Computed values

Within r²SCAN, TaPtGa (F-43m) is found to have a computed smallest direct gap of 1.27 eV.

Cs2AlOHF5 (P2) was studied in r2SCAN+rVV10, where its computed smallest direct gap equals 5.43 eV.

RbAuAl2Te4 (C2/c) was studied in HSE, where its computed smallest direct gap equals 2.55 eV.

Rh6VO4(PO4)5 (C2) was studied in HSE, where its computed smallest direct gap equals 2.92 eV and its computed SOC-corrected band gap equals 2.86 eV.

Within HSE, ScMg3P3 (R3m) is found to have a computed smallest direct gap of 2.67 eV and a calculated density of 2.17 g cm⁻³.

germanium(IV) selenide (GeSe2) (I41/acd) was studied in HSE06+D3, where its computed smallest direct gap equals 2.48 eV, its computed SOC-corrected band gap equals 2.47 eV, its calculated density equals 3.90 g cm⁻³ and its energy above the convex hull of competing phases equals 115 meV/atom. In experiments on GeSe2 (P21/c), the band gap is 2.5 eV (crystalline) and the band gap is 2.74 eV (at an unstated temperature). In experiments on GeSe2 (layered, α-GeS2 type, P21/c), the density is 4.39 g/cm³.

Within HSE, MgZnSe2 (R3m) is found to have a computed smallest direct gap of 2.77 eV.

Within HSE, PbPoSe3 (R3m) is found to have a computed smallest direct gap of 0.26 eV.

Li2Zn4O5 (Pnnm) was studied in HSE, where its computed smallest direct gap equals 2.94 eV.

thallous hexafluorophosphate (TlPF6) (P63/mmc) was studied in HSE, where its computed smallest direct gap equals 7.47 eV and its computed SOC-corrected band gap equals 6.74 eV.

Within HSE, Tl3LaIn6Sn6Te18 (R32) is found to have a computed smallest direct gap of 0.91 eV.

Within HSE, Ba2Sr3Ge2N6 (C2/c) is found to have a computed smallest direct gap of 2.60 eV, a calculated density of 5.30 g cm⁻³ and an energy above the convex hull of competing phases of -21 meV/atom.